Crystal & Space group & expt. & Functional & Cell volume per atom [Å³ per atom] \\
\hline
Ba3O2 & I41md & - & DFT-r2SCAN & 37.2 \\
CaCu₅ & P6/mmm, #191 & - & DFT-r2SCAN & 14.7 \\
Sc₂Fe₃Si & P6₃/mmc, #194 & - & DFT-r2SCAN & 14.5 \\
Nd₃NSe₃ & Pnma, #62 & - & r2SCAN+rVV10 & 25.3 \\
Er₂Mg₂Rh & I4/mmm, #139 & - & DFT-r2SCAN & 23.1 \\
Cu2ZrTe3 & C2/m & - & DFT-r2SCAN & 25.4 \\
scheelite-type calcium selenate & - & - & r2SCAN+rVV10 & 12.2 \\
silver monoiodide (AgI) & P6₃mc, #186 & AgI (P6mm): volume = 34.45 Å³/atom (diffraction) & r2SCAN+rVV10 & 31.8 \\
MgBe₁₃ & Fm3̄c, #226 & - & DFT-r2SCAN & 9.2 \\
Ti3Mn2Hg & P4/mmm & - & DFT-r2SCAN & 16.1 \\
trigonal bismuth orthophosphate & - & volume = 15.08 Å³/atom (diffraction) & r2SCAN+rVV10 & 15.0 \\
MnFe₂Cl₈ & C2/m, #12 & - & r2SCAN+U+rVV10 & 25.7 \\
Ba₄SiBr₄ & C2/m, #12 & - & DFT-HSE06 & 44.4 \\
PbZrO₄ & I4₁/a, #88 & - & DFT-r2SCAN & 12.2 \\
V₇Ge & Pm3̄, #200 & - & r2SCAN+rVV10 & 13.2 \\
Ho₆ErS₈ & Fm3̄m, #225 & - & DFT-r2SCAN & 21.7 \\
Cs₂MnTe₂ & Ibam, #72 & volume = 43.20 Å³/atom (diffraction) & r2SCAN+rVV10 & 42.8 \\
CaFe2O4-type NaRu₂O₄ & - & - & DFT-r2SCAN & 10.6 \\
Lu₂CoAl₃ & P6₃/mmc, #194 & - & DFT-r2SCAN & 17.7 \\
RbReO4 & I41/a & - & DFT-r2SCAN & 18.8 \\
Zr₃IrN & Cmcm, #63 & - & r2SCAN+rVV10 & 16.8 \\
Ni₇Si₃ & C2/m, #12 & - & DFT-r2SCAN & 10.6 \\
Gd₅Te₇ & C2/m, #12 & - & DFT-r2SCAN & 33.2 \\
Ni₇InAs₂ & I4/mmm, #139 & - & r2SCAN+rVV10 & 12.8 \\